With r2SCAN, we obtain for Sr3CaO4 (Pm-3m) a V/N of 16.5 Å³/atom.

With PBEsol, we obtain for ZrRh2 (Fd-3m) a V/N of 16.1 Å³/atom.

With PBEsol, we obtain for La2AsS (P4/mmm) a V/N of 26.5 Å³/atom.

Calculations on epsilon-ZrH2 (I4/mmm) with OFR2 yield a V/N of 9.0 Å³/atom. As measured, it has a volume of 9.09 Å³/atom (diffraction).

Calculations on BaSrPd2Ag (C2) with HSE06 yield a V/N of 26.2 Å³/atom.

Calculations on CsAgCaTe2 (I-4m2) with PET-OMat-S+D3(BJ) (machine-learned potential) yield a V/N of 35.6 Å³/atom.

Calculations on CdHgS2 (R3m) with Stillinger-Weber (force field) yield a V/N of 25.0 Å³/atom.

Calculations on TiMoS3Se (P3m1) (+1.5% uniaxial strain along [11-20]) with r²SCAN+D3(BJ) yield a V/N of 19.2 Å³/atom.

Calculations on VMn3 (Pm-3m) with LDA yield a V/N of 10.7 Å³/atom.

Calculations on BeCd2O3 (Imm2) with mBEEF yield a V/N of 12.6 Å³/atom.

With LAK, we obtain for TiVW2 (P4/mmm) a V/N of 15.7 Å³/atom.

With PET-OMat-S (machine-learned potential), we obtain for Nb5Pd (Cmmm) (under biaxial strain of -2% in the (010) plane) a V/N of 17.5 Å³/atom.

Calculations on Ti4PtLi (P4/mmm) (-2.4% biaxial strain in the (110) plane) with PET-OMat-S (machine-learned potential) yield a V/N of 16.4 Å³/atom.

Calculations on LiPr2S3H (Immm) with PBEsol yield a V/N of 17.5 Å³/atom.

Calculations on In2BNP2 (Cm) (uniaxially strained by -0.75% along [001]) with optPBE-vdW yield a V/N of 17.6 Å³/atom.

Calculations on VSn2S3Se3 (R3) (under biaxial strain of +2.4% in the (0001) plane) with r²SCAN+D3(BJ) yield a V/N of 23.6 Å³/atom.